First-principles data

1. cobalt metal [Fm-3m], -1.2% biaxial strain in the (001) plane: r2SCAN meta-GGA cell volume per atom 10.7 Å³/atom [experiment: unstrained Co (Fm-3m): volume 11.13 Å³/atom (diffraction)]
2. PtPd3Ge2Si2 [Pm]: DFT (PBEsol) cell volume per atom 15.3 Å³/atom
3. ordered Rb0.5K0.5MgF3 [P4/mmm], -2.4% biaxial strain in the (001) plane: DFT (PBEsol) cell volume per atom 12.6 Å³/atom
4. ordered Ba0.5Ca0.5ZrO3 [Amm2]: rigid-ion Morse (force field) cell volume per atom 14.4 Å³/atom
5. Sn3CGe2 [I-4m2]: MACE-MPA-0 (machine-learned potential) cell volume per atom 24.3 Å³/atom
6. NiAu2InSn [P3m1], at 4.5 GPa: DFT (PBE) cell volume per atom 19.6 Å³/atom
7. GeHfCSn [R3m], at 2 GPa: PET-OMat-S (machine-learned potential) cell volume per atom 20.6 Å³/atom
8. TiF2Cl2 [Cmmm], -1% biaxial strain in the (010) plane: CHGNet 0.3.0+D3(BJ) (machine-learned potential) cell volume per atom 22.6 Å³/atom
9. Li2ZrTeO6 [R3]: DFT-LDA cell volume per atom 10.3 Å³/atom [experiment: volume 10.69 Å³/atom (diffraction)]
10. InGaAlN3 [P3m1], +1.5% biaxial strain in the (0001) plane: PET-OMat-S (machine-learned potential) cell volume per atom 13.0 Å³/atom
11. Li2TiGeO5 [P4/nmm], at 15 GPa: rigid-ion Morse (force field) (remark: doubtful: it relaxed to a cell whose proportions differ from the given one's by over 8%) cell volume per atom 9.6 Å³/atom
12. ordered W0.75Mo0.25O3 [Pmm2], +1.5% uniaxial strain along [010]: DFT (PBEsol) cell volume per atom 14.0 Å³/atom
13. FeCo3 [Cmmm], -2.4% biaxial strain in the (001) plane: MEAM (force field) cell volume per atom 11.0 Å³/atom
14. ordered Sn0.125Si0.875 [P-43m], +0.5% uniaxial strain along [110]: DFT (PBEsol) cell volume per atom 21.7 Å³/atom
15. Ag3Cu3Sn2 [Pmm2]: DFT (PBEsol) cell volume per atom 16.1 Å³/atom
16. Nb2O5 [I4/mmm]: SevenNet-l3i5 (machine-learned potential) cell volume per atom 19.7 Å³/atom [experiment: Nb2O5 (C2/c): volume 11.91 Å³/atom (diffraction)]
17. ordered ZnSn0.5Si0.5O3 [R3], +0.8% biaxial strain in the (0001) plane: rigid-ion Morse (force field) cell volume per atom 10.2 Å³/atom
18. ordered KTa0.5Nb0.5O3 [P4/mmm]: PET-OMat-S (machine-learned potential) cell volume per atom 13.2 Å³/atom
19. KBiO2 [R-3m], at 2.5 GPa: r2SCAN+D3(BJ) cell volume per atom 16.6 Å³/atom [experiment: KBiO2 (C2/c) at ambient pressure: volume 18.92 Å³/atom (diffraction)]
20. Au2SbBi [P4/mmm]: SevenNet-l3i5 (machine-learned potential) cell volume per atom 24.6 Å³/atom
21. MoCo [R-3m]: EAM (force field) cell volume per atom 14.0 Å³/atom
22. InGaCuO4 [R3m]: r2SCAN meta-GGA cell volume per atom 11.5 Å³/atom
23. Ag2Al3 [P-3m1], -1.5% uniaxial strain along [0001]: EAM (force field) cell volume per atom 19.2 Å³/atom
24. CdO [F-43m], +2% biaxial strain in the (110) plane: MACE-MPA-0 (machine-learned potential) cell volume per atom 17.4 Å³/atom [experiment: unstrained CdO (Fm-3m): volume 12.95 Å³/atom (diffraction)]